| Crystal | Space group | System | Theory | Remark | Result | measured |
|---|---|---|---|---|---|---|
| ZnCoTe2O6 | P21/c | - | HSE06 | - | energy of formation -1.16 eV per atom | - |
| orthorhombic RbKPdBr4 | No. 47 | neutral potassium-on-rubidium antisite, simulation box of 28 atoms | DD-r2SCANH | - | calculated gap between filled and empty levels 4.289 eV | - |
| SnSi6C4Ge3 | P1, triclinic | B(Si) center (site 1 of 6), site fraction 1/18 | r2SCAN | - | density of states within about 0.4 eV of the Fermi level 0.109 states/eV per atom | - |
| Cu2HgSnTe4 | I-42m, tetragonal | P(Te) center, site fraction 1/16 | PBEsol | - | substitution energy 0.39 eV | - |
| HfS2 | R-3m | sheet, 2 layers | HSE06+D3 | - | mean distance to the nearest neighbour 2.534 Å; height between the outermost atoms 9.073 Å; mean spacing of the layers 6.204 Å | - |
| CuHgF5 | C2/m | Al substituting for Hg, 1 in 4 | r2SCAN+D3(BJ)-ATM | - | substitution energy -8.75 eV | - |
| mitrofanovite Pt3Te4 | R-3m | - | PBEsol | - | volume 23.2 Å³ per atom | volume = 23.21 Å³/atom (diffraction) |
| TiHf2NbC4 | R3m | (11-20) surface, 6.4 Å film | r2SCAN | - | work function 3.35 eV | - |
| BaAg4As2(001) surface | P4_2/mnm, tetragonal | t_film = 4.3 Å | HSE06 | doubtful: it includes the strain energy of another functional's geometry | surface energy 0.49 J/m² | - |
| Ti2Co5Ag3 | P3m1, trigonal | - | PET-OMat-S (machine-learned potential) | - | energy of formation 0.26 eV per atom | - |
| YWO4(010) surface | C2/c, monoclinic | t_film = 16.4 Å | SevenNet-0 (machine-learned potential) | - | surface energy 0.51 J/m² | - |
| Zr4P3S | R-3m | neutral P-on-S antisite, 32-atom cell, from the pure elements | LDA | doubtful: it includes the strain energy of another functional's geometry | defect formation energy 0.67 eV | - |
| Sc5AlN6 | P-3m1, trigonal | neutral V(N) center (site 3 of 3), calculated in a cell of 48 atoms | HSE06 | - | calculated gap between filled and empty levels 0.000 eV | - |
| VMn2Al5 | I4/mmm, tetragonal | - | SevenNet-0 (machine-learned potential) | doubtful: it relaxed to a cell whose proportions differ from the given one's by over 8% | shear modulus (Hill average) 26.21 GPa; Young's modulus (Hill average) 73.18 GPa; elastic constant C11 147.9 GPa; elastic constant C12 88.91 GPa; elastic constant C13 113.6 GPa; elastic constant C33 126.3 GPa | - |
| Ca2Cu3Ga(10-10) surface | P6_3/mmc, hexagonal | t_film = 4.6 Å | HISS | - | calculated band gap 0.00 eV | - |
| NbW2Mo5 | I4/mmm | neutral Nb-on-W antisite, 32-atom cell | r2SCAN | - | mean outward shift of the defect site's first shell of neighbours 0.018 Å; largest shift of a host atom 0.018 Å | - |
| anti-ThCr2Si2-type La2BiO2 | - | Cl(O) center, site fraction 1/10 | PBEsol | doubtful: the average over energy may be far from the value at the Fermi level itself, and can even change the other way | density of states within about 0.4 eV of the Fermi level 0.166 states/eV per atom | - |
| Cu2HgGeTe3S | Cm, monoclinic | - | HSE06 | doubtful: it includes the strain energy of another functional's geometry | energy of mixing from Cu2HgGeS4 and Cu2HgGeTe4 in the I-42m structure 20.45 meV/atom | - |
| MnRuIrGe | F-43m, cubic | - | r2SCAN | - | density of states within about 0.4 eV of the Fermi level 0.488 states/eV per atom; spin polarisation near the Fermi level 89.30 %; largest spin moment on one atom 3.694 μB | - |
| In2GeSTe2 | Fmm2, orthorhombic | - | LDA | - | density of states within about 0.4 eV of the Fermi level 0.378 states/eV per atom | - |
| MgCuP | P4/nmm | (001) surface, 6.1 Å film | HSE06 | - | calculated smallest direct gap 0.892 eV | - |
| orthorhombic ZnSnN2(010) surface | Pna2_1, orthorhombic | t_film = 10.1 Å | r2SCAN | - | surface energy 1.63 J/m² | - |
| LaSc5Zn4 | P4/mmm | - | MACE-MPA-0 (machine-learned potential) | - | volume 21.2 Å³ per atom | - |
| SiGe5C4 | Cm, monoclinic | - | PET-OMat-S (machine-learned potential) | - | energy of formation 0.37 eV per atom | - |
| NiAgBi2(10-10) surface | P-3m1, trigonal | t_film = 11.1 Å | HSE06 | doubtful: it includes the strain energy of another functional's geometry | surface energy 0.60 J/m² | - |
| Ir2Pt | P-3m1, trigonal | Pd(Pt) center, site fraction 1/9 | vdW-DF2 | doubtful: it includes the strain energy of another functional's geometry | substitution energy -0.04 eV | - |
| Hf3Zr2S5Se5 | Cm, monoclinic | nanosheet, 1 ML | r2SCAN+rVV10 | - | ionization potential 6.14 eV | - |
| Co6PdNi(11-20) surface | P3m1, trigonal | t_film = 3.8 Å | PBEsol | - | work function 4.63 eV | - |
| PVS4 | P-1 | neutral V vacancy, 36-atom cell | HSE06+D3(BJ) | doubtful: the cells may be in different spin or electronic states, so their differences needn't come from the stated change | net spin moment of the cell 0.999 μB; largest spin moment on one atom 1.446 μB | - |
| Pt3TaTeSe7 | Pm, monoclinic | nanosheet, 1 ML | LDA | - | density of states within about 0.2 eV of the Fermi level 0.395 states/eV per atom | - |
| Al3N2As | P63mc | Mg substituting for Al (next to 4 N), 1 in 24 | LDA+SOC | - | substitution energy -0.87 eV | - |
| La3Ga3Al8 | Immm, orthorhombic | Hg(Ga) center (10-fold site), site fraction 1/9 | HSE06 | - | substitution energy 0.07 eV | - |